First-principles data

| formula | symmetry | case | theory | remark | result | observed |
|---|---|---|---|---|---|---|
| ZnGeS3 | R-3 | - | revTPSS | - | calculated lowest direct bandgap 1.292 eV | - |
| diindium trioxide | #12 | - | HLE16 | - | calculated lowest direct bandgap 1.697 eV | In2O3 (Ia-3): band gap = 2.7 eV |
| tin dibromide | #62 | - | HSE | - | calculated lowest direct bandgap 3.173 eV | band gap = 3.4 eV (powder, 300 K, diffuse reflectance) |
| TiSn3SSe7 | #156 | pressurized to 1 GPa | HSE12 | - | calculated lowest direct bandgap 1.304 eV | - |
| Ga2S2Te | #109 | uniaxially strained by +1% along [100] | DSH | - | calculated lowest direct bandgap 3.570 eV | - |
| Ga4Al2PSb5 | #156 | - | HSE | - | calculated lowest direct bandgap 0.455 eV | - |
| lead hafnium oxide | #99 | - | optB86b-vdW | - | calculated lowest direct bandgap 2.650 eV | PbHfO3 (perovskite, Pbam): band gap = 3.4 eV (optical measurement) |
| GeTiO3 | #99 | pressurized to 16 GPa | HSEsol | - | calculated lowest direct bandgap 3.416 eV; reciprocal of the direction-averaged inverse hole effective mass 0.499 m_e | - |
| CHN5O3 | Cc | - | evGW@r2SCAN | - | calculated lowest direct bandgap 7.909 eV | - |
| ordered Os2Si1.5Ge1.5 | #21 | - | HSEsol | - | calculated lowest direct bandgap 1.351 eV | - |
| ordered PtGeTe0.5Se0.5 | #4 | uniaxially strained by -2% along [010] | evGW0@r2SCAN | - | calculated lowest direct bandgap 1.509 eV | - |
| Cs2AgCuBr6 | I4/mmm | +1% biaxial strain in the (001) plane | MN12-SX | - | calculated lowest direct bandgap 0.583 eV | - |
| SiIBr2 | #12 | - | r2SCAN+D3(BJ) | - | calculated lowest direct bandgap 3.846 eV | - |
| In2GaAlO6 | Cm | - | mBJ | - | calculated lowest direct bandgap 3.864 eV | - |
| magnesium germanium diarsenide | #115 | - | HSE | doubtful | calculated lowest direct bandgap 0.310 eV | - |
| Ba2CuAgSb2 | #187 | - | B3PW91 | - | calculated lowest direct bandgap 1.320 eV | - |